At the TASK level, ordered Mg0.75Hg0.25O [Pmm2, #25] shows a theoretical VBM–CBM gap of 0.6 eV. According to OFR2, TaMo3 [Immm, #71] has a theoretical VBM–CBM gap of 0.0 eV. According to DFT-HSE06, Mg2YAg3 [P4/mmm, #123] has a theoretical VBM–CBM gap of 0.0 eV. At the HSE12 level, Li2ZrO3 [Cmmm] shows a theoretical VBM–CBM gap of 5.6 eV. Measurements on Li2ZrO3 (C2/c) find a smallest direct gap of 5.5 eV (powder, UV-vis diffuse reflectance). At the DFT-HSE06 level, MgSbTe2Br [C2/m, #12] shows a theoretical VBM–CBM gap of 1.8 eV. At the LAK level, CsLiZnO2 [P3m1, #156] shows a theoretical VBM–CBM gap of 2.5 eV. At the DFT-r2SCAN level, MoAl2Cu [Pmmm, #47] (fixed MoPt2Cu cell) shows a theoretical VBM–CBM gap of 0.0 eV. At the DD-RSH-CAM level, FrCs2I3Br6 [C2/m] shows a theoretical VBM–CBM gap of 4.1 eV. According to mBJ, Ba4SeTe3 [Cmmm] has a theoretical VBM–CBM gap of 2.4 eV. According to DD-RSH-CAM, Si3GeO8 [P2] has a theoretical VBM–CBM gap of 8.4 eV. At the DFT (LDA) level, MgO [P4_2/mnm, #136] shows a theoretical VBM–CBM gap of 3.4 eV. When MgO (phase not stated) is measured, the band gap is 7.8 eV (bulk value, approximate). According to DFT-HSE06, Na2CuAg3Cl6 [C2, #5] ((100) in-plane biaxial strain of -2.4%) has a theoretical VBM–CBM gap of 2.7 eV. According to DD-r2SCANH+SOC, KPF6 [R-3, #148] has a theoretical VBM–CBM gap of 14.7 eV. At the DFT-PBEsol level, Ga3AlAs3N [R3m, #160] shows a theoretical VBM–CBM gap of 0.0 eV. At the optB88-vdW level, Na2TeI6 [P-31m, #162] (fixed Ag2TeI6 cell) shows a theoretical VBM–CBM gap of 1.2 eV. According to DFT-HSE06, SrGeSeO6 [P312, #149] has a theoretical VBM–CBM gap of 4.8 eV.